| crystal | space group | system | functional | remark | result | experiment |
|---|---|---|---|---|---|---|
| monoclinic K₄NaLiB₂P₄ | Cm | P = 2 GPa | DFT-r2SCAN | - | reciprocal of the direction-averaged inverse hole effective mass 1.095 m₀; median of the optical transition energies 4.682 eV | - |
| hexagonal ordered Hg₀.₅Zn₀.₅Te | P6₃mc | - | Stillinger-Weber (force field) | - | Voigt–Reuss–Hill shear modulus 17.08 GPa; isotropic Young's modulus in the Voigt–Reuss–Hill (VRH) scheme 45.81 GPa; C11 77.63 GPa; C12 38.72 GPa; C13 32.90 GPa; C33 69.34 GPa | - |
| N-Nb₂O₅ | - | (100) in-plane biaxial strain of +3% | DFT-HSE06 | - | computed minimum direct band gap 3.451 eV; reciprocal of the direction-averaged inverse hole effective mass 8.564 m₀; strain energy per atom 20.90 meV atom⁻¹; mean in-plane normal stress in the tension-positive convention 7.838 GPa | unstrained Nb2O5 (orthorhombic, Pbam): band gap 3.5 eV |
| CuAlS2 | P42/m | - | WC | doubtful: it relaxed to a cell whose proportions differ from the given one's by over 8% | bulk modulus B 21 GPa | CuAlS2 (chalcopyrite, I-42d): bulk modulus 94 GPa |
| Li2TeCl6 | P-31m | P-31m order with 33% unlike pairs | r²SCAN+D3(BJ) | - | configurational energy relative to the ordered P3̄1m structure containing 67% unlike pairs 393.2 meV atom⁻¹ | - |
| cubic Zr₃N₄ | Fd3̄m | - | DFT-r2SCAN | - | average volume per atom 13.6 A^3/atom | Zr3N4 (I-43d): volume 10.94 Å³/atom (diffraction) |
| orthorhombic AgCuCoSn | Pmmm | - | DFT-HSE06 | doubtful: it includes the strain energy of another functional's geometry | enthalpy of formation 0.33 eV/atom | - |
| tetragonal NbWMn₂ | P4/mmm | P4/mmm configuration, 33% heteroatomic pairs | DFT-HSE06 | doubtful: it includes the strain energy of another functional's geometry | ΔE vs. Fm3̄m order 5.596 meV atom⁻¹ | - |
| monoclinic AsSbSeTe₂ | C2 | - | SevenNet-l3i5 (machine-learned potential) | doubtful: it relaxed to a cell whose proportions differ from the given one's by over 8% | average volume per atom 33.1 A^3/atom | - |
| monoclinic Ag₂CdSiSTe₃ | Cm | - | DFT-PBEsol | - | effective mass of electrons 0.08 m₀ | - |
| orthorhombic CoRu₃Ni₃ | Imm2 | - | DFT-r2SCAN | - | density of states N(E) averaged over approximately E_F ± 0.2 eV 1.157 states/eV per atom; DOS spin polarization near E_F -18.22 %; largest on-site spin moment 1.930 μ_B | - |
| tetragonal Ir₂NiCuAl₂ | P4mm | under uniaxial strain of -1.2% in the [110] direction | DFT-r2SCAN | - | average volume per atom 12.6 A^3/atom | - |
| monoclinic C₆H₁₈Si₂Po | C2/c | - | PET-MAD-S 1.6+D3(BJ) (machine-learned potential) | - | enthalpy of formation -0.20 eV/atom | - |
| cubic AgTaO₃ | - | - | DFT-PBEsol | - | C44 57.36 GPa; Voigt-Reuss-Hill Poisson ratio ν_VRH 0.319; longitudinal acoustic velocity (polycrystalline average) 6.176 km/s; S-wave velocity of the polycrystalline material 3.185 km/s; elastic Debye temperature θ_D 459.0 K | - |
| C9Fe3O9Te2 | P-1 | - | r²SCAN+rVV10 | doubtful | effective mass of electrons 4.94 m₀ | - |
| Cd3Hg2ZnSe6 | P3m1 | - | Stillinger-Weber (force field) | - | average volume per atom 26.9 A^3/atom | - |
| tetragonal MnFe₄Al₃ | P4/mmm | +2% uniaxial deformation along [001], cell otherwise fixed | DFT-HSE06 | - | computed energy band gap 0.00 eV | - |
| tetragonal LaMn₂Si₂C | P4/mmm | ferromagnetic order | TM | - | density of states N(E) averaged over approximately E_F ± 0.4 eV 0.607 states/eV per atom; DOS spin polarization near E_F -11.85 %; largest on-site spin moment 0.567 μ_B | - |
| Cu2Tl2SiGeSe8 | C2 | - | SevenNet-0+D3(BJ) (machine-learned potential) | - | average volume per atom 25.6 A^3/atom | - |
| rhombohedral BaZnC₂O₆ | R3̄m | - | DFT-r2SCAN | - | crystal density 4.380 g/cm^3; mean distance to the closest neighbouring atom 1.528 Å; cell parameter a 5.027 Å; lattice parameter c 16.77 Å; average distance from the Zn site to its 6 nearest neighbors 2.073 Å | - |
| Fe5SnAl4 | P4/mmm | - | SevenNet-l3i5 (machine-learned potential) | without LO-TO splitting | highest-frequency Γ mode without LO–TO splitting 333 cm⁻¹ | - |
| trigonal RbInBiH | P3m1 | - | MACE-MPA-0 (machine-learned potential) | - | average volume per atom 32.1 A^3/atom | - |
| triclinic C₂₆H₃₄N₄ | P1̄ | - | r²SCAN+D3(BJ) | doubtful: the cell isn't fully relaxed | effective mass of electrons 2.16 m₀ | - |
| MnFe14Al | Cmmm | - | DFT-PBEsol | - | average volume per atom 10.9 A^3/atom | - |